Computed values

DFT-PBE gives cadmium tin oxide (CdSnO₃) (C2/m) (remark: doubtful) an average high-frequency dielectric constant of 5.123 and a mean long-wavelength refractive index of 2.263. r²SCAN+D4 gives a (110) film of Na3Bi (about 13 Å thick, with Ag for the outermost Na) a WF of 3.75 eV. DFT-PBEsol predicts that a sheet of VSn2SSe5 (remark: doubtful) has a WF of 5.78 eV. DFT-PBE predicts that a (010)-oriented surface of cobalt phosphide (CoP₂) (P2₁/c) (t_film = 11.1 Å) has an average nearest-neighbor distance of 2.179 Å, a z_max − z_min of the slab's atomic positions of 9.773 Å and a shortest nearest-neighbor distance of 2.105 Å. Measurements on Ag3AsO4 (P-43n) find a formation enthalpy of -634 kJ/mol (powder, 298 K, tabulated standard enthalpy). TPSS predicts that Ag₃AsO₄ (P4̄3n) (remark: doubtful: it includes the strain energy of another functional's geometry) has an E_form of -0.56 eV per atom. rev-vdW-DF2 gives a free-standing 2D crystal of ordered SnS₁.₅Se₀.₅ (P2₁/m) (2-layer stack) a cleaving energy of 0.29 J m-2. DFT-r2SCAN predicts that Ti₆CN₅ (P1̄) has a lattice constant a of 2.999 Å, a b of 5.206 Å and a lattice parameter c of 7.952 Å. DFT-PBEsol predicts that a (112̄0)-oriented surface of copper indium oxide (CuInO₂) (R3m) (t_film = 5.2 Å) (remark: doubtful: the gap is so narrow that the bands may be crossed or inverted) has a computed VBM–CBM gap of 0.02 eV. rev-vdW-DF2 predicts that V_B× (site 1 of 2) in BN (P6̄m2) (simulation box of 36 atoms) has a mean radial shift ⟨Δr⟩ of the defect's first neighbours (negative if inward) of 0.089 Å and a maximum atomic displacement in the host lattice of 0.089 Å. vdW-DF2 gives a (001)-oriented film of titanium carbide (TiC) (roughly 11 Å in thickness, outermost Ti sites occupied by Zr) a computed VBM–CBM gap of 0.00 eV. MACE-MPA-0 (machine-learned potential) gives manganese nickel telluride (MnNiTe₂) (R3m) (remark: doubtful: it includes the strain energy of another functional's geometry) an E_form of -0.19 eV per atom. r²SCAN+D3(BJ) gives As₂S₂Se (I4₁md) a mass density of 3.380 g/cc, an average nearest-neighbor distance of 2.307 Å, a lattice constant a of 6.285 Å, a lattice parameter c of 14.57 Å and a mean interatomic distance between selenium and its 2 nearest neighbouring atoms of 2.480 Å. Stillinger-Weber (force field) predicts that ordered ZnS₀.₆Se₀.₂Te₀.₂ (Imm2) has a lowest ω_opt(Γ) (< 0 if imaginary) of 54.18 cm^-1. PBE+D3(BJ) predicts that a (100)-oriented surface of LaCuAl₃ intermetallic (I4mm) (t_film = 8.6 Å) has a WF of 3.90 eV. MACE-MPA-0 (machine-learned potential) gives As_Si (site 4 of 4) in ordered W₀.₇₅Mo₀.₂₅Si₂ (P2/m) (1 out of 16) a substitution energy of 1.49 eV. PBE+D3(BJ) predicts that SnGe₂S₃Se₃ (P31m) has a B_0 of 38 GPa. SevenNet-0 (machine-learned potential) gives V_N× (site 5 of 7) in tungsten molybdenum nitride (W₆MoN₇) (Cm) (supercell size: 42 atoms, reference: pure elements) a formation energy E_f of 0.91 eV. DFT-PBE gives a (110) film of Fe3Al (about 8 Å thick, with Ru for the outermost Fe) a WF of 4.71 eV. DFT (LDA) gives the (100) surface of VNbSe4 (Cmmm) (8.7 Å film) a WF of 5.23 eV. DFT-PBEsol predicts that IrCu₂Al₃ intermetallic (Cmmm) has a density of states within about 0.4 eV of the Fermi energy of 0.251 states/eV per atom. DFT-HSE06 predicts that Ga_Sn in zirconium tin selenide (ZrSnSe₄) (P3̄m1) (1 out of 4) (remark: doubtful) has a net spin magnetic moment per cell of 0.499 Bohr magnetons and a maximum local spin moment of 0.063 Bohr magnetons. SevenNet-0 (machine-learned potential) gives a (010)-oriented ordered Hg₀.₂₅Zn₀.₇₅S surface (Cm) (t_film = 7.7 Å) a surface formation energy of 0.29 J m-2. As measured, GeSe (Pnma) has an electron affinity of 4.27 eV (ionisation energy less the band gap). DFT-HSE06 predicts that a free-standing 2D crystal of α-GeSe (layer number N = 1) has an E_vac − E_CBM of 3.21 eV. PET-OMat-S (machine-learned potential) gives Se_S× (next to 2 Mg and 4 Pb) in ordered MgPbS₀.₅Se₁.₅ (P1) (supercell size: 32 atoms, reference: pure elements) a formation energy E_f of 0.11 eV.